Computed values

tetragonal Mn1 Ru1 Ti2 (space group P4/mmm) by PBE => longitudinal wave velocity of the polycrystalline aggregate 6.386 km/s, S-wave velocity of the polycrystalline material 3.394 km/s, elastic Debye temperature θD 468.9 K
cubic P2 Sn1 (space group Pa3̄) by MACE-MPA-0 (machine-learned potential) => longitudinal wave velocity of the polycrystalline aggregate 4.745 km/s, S-wave velocity of the polycrystalline material 2.773 km/s, elastic Debye temperature θD 329.5 K
face-centered cubic Ti by PBEsol => longitudinal wave velocity of the polycrystalline aggregate 5.867 km/s, S-wave velocity of the polycrystalline material 2.792 km/s, elastic Debye temperature θD 365.9 K; vs experimental value: Ti (P63/mmc): longitudinal speed of sound = 6100 m/s, or 6.1 km/s (298 K), transverse speed of sound = 3.125 km/s (polycrystal, 295 K), Debye temperature = 420 K (low-temperature value)
L12 NbIr₃ by MACE-MPA-0 (machine-learned potential) => longitudinal wave velocity of the polycrystalline aggregate 5.939 km/s, S-wave velocity of the polycrystalline material 3.327 km/s, elastic Debye temperature θD 445.0 K
cubic Al2 Dy1 (space group Fd3̄m) by CHGNet 0.3.0 (machine-learned potential) => longitudinal wave velocity of the polycrystalline aggregate 3.992 km/s, S-wave velocity of the polycrystalline material 1.406 km/s, elastic Debye temperature θD 174.4 K
spinel CdIn2O4 (space group Fd-3m), on the lattice of ZnIn2O4 by PET-MAD-S 1.6 (machine-learned potential) => longitudinal wave velocity of the polycrystalline aggregate 5.817 km/s, S-wave velocity of the polycrystalline material 1.931 km/s, elastic Debye temperature θD 280.6 K
cubic Bi1 Ga1 Mo6 (space group Pm3̄) by PET-OMAD-S (machine-learned potential) => longitudinal wave velocity of the polycrystalline aggregate 5.763 km/s, S-wave velocity of the polycrystalline material 3.145 km/s, elastic Debye temperature θD 415.3 K
monoclinic C6 Si5 Sn1 (space group C2) by GFN1-xTB (tight binding) => longitudinal wave velocity of the polycrystalline aggregate 9.503 km/s, S-wave velocity of the polycrystalline material 5.564 km/s, elastic Debye temperature θD 812.9 K
cubic Au3 Cu1 (space group Pm3̄m) by PBEsol => longitudinal wave velocity of the polycrystalline aggregate 3.587 km/s, S-wave velocity of the polycrystalline material 1.452 km/s, elastic Debye temperature θD 194.5 K
rock-salt CrN by PET-OMat-S (machine-learned potential) (remark: not the ground state) => longitudinal wave velocity of the polycrystalline aggregate 7.767 km/s, S-wave velocity of the polycrystalline material 4.651 km/s, elastic Debye temperature θD 742.2 K
cubic Cd3 Cu1 (space group Pm3̄m) by PET-OMat-S (machine-learned potential) => longitudinal wave velocity of the polycrystalline aggregate 3.234 km/s, S-wave velocity of the polycrystalline material 1.419 km/s, elastic Debye temperature θD 178.5 K
L12 PtFe₃ by MACE-MPA-0 (machine-learned potential) => longitudinal wave velocity of the polycrystalline aggregate 4.489 km/s, S-wave velocity of the polycrystalline material 2.042 km/s, elastic Debye temperature θD 290.9 K